Computed values

AgSbSe (Pnma, #62), uniaxial strain ∥ [001]: +1.6%
functional: HSE06
atomic volume: 30 Å³/atom

francium potassium niobium oxide (FrK2NbO4) (I-42m, #121), strained +4.5% in shear between [110] and [001]
functional: PBEsol
average electron effective mass: 0.51 m₀

titanium cobalt arsenide (TiCo2As2) (P-3m1, #164), +1.5% [1-100] uniaxial strain, lateral dimensions fixed
functional: mBEEF
D(E) averaged from about 0.2 eV below to about 0.2 eV above E_F: 0.696 states/eV per atom

tungsten arsenide (WAs) (Cmcm, #63)
functional: TM
D(E) averaged from about 0.4 eV below to about 0.4 eV above E_F: 0.551 states/eV per atom

D019 AlTi3
functional: r²SCAN+D3(BJ)-ATM
atomic volume: 16 Å³/atom
experimental value: volume 16.72 Å³/atom (300 K, diffraction)

tantalum nickel silicide (Ta2NiSi2) (P4/mbm, #127)
functional: PET-OMat-S (machine-learned potential)
remark: without LO-TO splitting
highest optical phonon frequency at Γ: 514 cm^-1

AlCsAsH (P3m1, #156), (0001)-plane biaxial strain: +1.6%
functional: LDA
average electron effective mass: 0.17 m₀

U-Ni-In compound UNi4In (F-43m, #216)
functional: PBEsol+SOC
calculated VBM–CBM gap: 0.0 eV

GeSe2 (I-42d, #122)
functional: r²SCANh
calculated smallest direct gap: 2.817 eV
experimental value: GeSe2 (P21/c): band gap 2.5 eV (crystalline)

Y4As3 (R-3m), at 4 GPa
functional: AM05
D(E) averaged from about 0.2 eV below to about 0.2 eV above E_F: 0.365 states/eV per atom

zirconium molybdenum silicide (ZrMoSi) (Pnma, #62), (001)-plane biaxial strain: -0.75%
functional: PBEsol
D(E) averaged from about 0.4 eV below to about 0.4 eV above E_F: 0.472 states/eV per atom
elastic strain energy: 2.365 meV atom⁻¹
average of the two in-plane principal stresses (tension taken as positive): -2.939 GPa

Hf3VS2Se6 (P3m1)
functional: HSE06+D3(BJ)
total magnetic moment per atom: 0.1 μ_B/atom